Calculated properties

With r²SCAN, we obtain for RuAgZn (P4/nmm) a bare plasma frequency ω<sub>pl</sub> of 5.04 eV, an RMS Fermi velocity of 5.66 ×10⁵ m/s, a bulk resistivity × electron mean free path of 12.0 ×10⁻¹⁶ Ω m², a minimum plasma frequency of 2.85 eV, a plasma frequency along the direction where it is highest of 5.83 eV and a ρ<sub>0λ</sub> along the best axis of 8.93 ×10⁻¹⁶ Ω m². With r²SCAN, we obtain for NiPd2Pt5 (I4/mmm) an average Bader charge of Ni of 0.59 e, an average Bader charge of Pd of 0.10 e and an average Bader charge of Pt of -0.16 e. Calculations on In2S3 (Pbam) with HSE yield a theoretical electronic band gap of 2.11 eV. Experimentally, In2S3 (beta, tetragonal, I41/amd) has a band gap of 2.0 eV (single crystal, optical absorption). With r2SCAN+rVV10 shifted to the HSE06 gap, we obtain for C<sub>13</sub>H<sub>13</sub>ClN<sub>2</sub>OS (P-1, triclinic) a long-wavelength limit of the optical refractive index n<sub>∞</sub> of 1.81, an optical dielectric constant of 3.27, an index of refraction at 589 nm of 1.88, a double refraction at long wavelengths of 0.292, a birefringence at 589 nm of 0.384 and an Abbe value of 13. With r²SCAN, we obtain for Ca2RuGa6 (P-3m1) a mean Bader basin volume V<sub>Bader</sub> of Ca of 13.6 Å^3, a mean Bader basin volume V<sub>Bader</sub> of Ru of 22.8 Å^3 and a mean Bader basin volume V<sub>Bader</sub> of Ga of 19.6 Å^3. Calculations on Rb2Se2S (Cmc21) with r2SCAN with spin–orbit coupling yield a SOC-induced valence-band spin splitting of 1 meV, a linear spin-splitting coefficient for holes of 0.05 eV Å, a spin-orbit-induced spin splitting in the conduction band of 0.00 meV and a conduction-band spin-splitting coefficient α of 0.20 eV Å. Calculations on AgGa<sub>5</sub> (Cmmm, orthorhombic) with r²SCAN yield a ΔE<sub>f</sub> of 0.13 eV/atom. Calculations on NaNiIO6 (P312) with r²SCAN yield a ΔE(VB1–VB2) of 0.01 eV. Calculations on Ta<sub>2</sub>MnAl<sub>3</sub> (P6<sub>3</sub>/mmc, hexagonal) with r²SCAN yield a theoretical E<sub>g</sub>^SOC of 0.00 eV. Calculations on Eu<sub>5</sub>Sn<sub>3</sub>S<sub>12</sub> (Pmc2<sub>1</sub>, orthorhombic) with r²SCAN yield a number of 5d electrons per europium atom in filled states of 1.5, a number of 4f electrons per europium atom in filled states of 6.6, an occupied Eu 4f band centre relative to E<sub>F</sub> of -0.51 eV, a number of 5s electrons per tin atom in filled states of 1.2, an occupied Sn 5s band centre relative to E<sub>F</sub> of -8.35 eV and a number of 5p electrons per tin atom in filled states of 1.9. With r²SCAN, we obtain for Mg<sub>8</sub>NiIn<sub>2</sub> (Immm, orthorhombic) an absorption cross section per particle volume (C<sub>abs</sub>/V) for a small sphere immersed in water, 400 to 700 nm of 8.9 μm²/μm³ and an absorption cross section per particle volume (C<sub>abs</sub>/V) for a small sphere immersed in water, 700 to 1350 nm of 3.5 μm²/μm³. With HSE, we obtain for Sr<sub>2</sub>YCu<sub>2</sub>AlO<sub>7</sub> (Ima2, orthorhombic) a theoretical electronic band gap of 2.77 eV.